According to r2SCAN+SOC, Al3SnCu2 (space group Fmm2) has a volume per atom of 15.8 A^3/atom.

At the rVV10 level, AlAuLaSi₂ (space group I4mm) shows a volume per atom of 20.5 A^3/atom.

According to HSE06, ZrPt6Si4 (space group P-6m2) has a volume per atom of 15.1 A^3/atom.

According to CHGNet 0.3.0 (machine-learned potential), HgLaMg₂P₃ (space group P6₃/mmc) (-1.2% uniaxial strain along [11-20]) has a volume per atom of 24.0 A^3/atom.

According to PBEsol, Al2PAs (space group P3m1) has a volume per atom of 21.7 A^3/atom.

According to AM05, ScAuTe₂ (space group I4̄2d) has a volume per atom of 32.4 A^3/atom.

At the PET-OMat-S (machine-learned potential) level, Al₂Co₆Zr₃Y (space group R3m) shows a volume per atom of 14.8 A^3/atom.

According to AM05, AlSr₂O₄ (space group I4/mmm) has a volume per atom of 12.8 A^3/atom.

In experiments on unstrained PuCl3 (P63/m), the volume is 24.99 Å³/atom (diffraction). According to r2SCAN, plutonium trichloride (space group P6₃/m) (+1.5% biaxial strain in the (0001) plane) has a volume per atom of 25.7 A^3/atom.

At the LDA level, Cd5S2Se3 (space group R-3m) shows a volume per atom of 20.9 A^3/atom.

According to HSE06, Cu₂TiMg (space group Fm3̄m) has a volume per atom of 14.6 A^3/atom.

According to SevenNet-l3i5 (machine-learned potential), CdAg₂GeS₂Se₂ (space group Fmm2) has a volume per atom of 25.5 A^3/atom.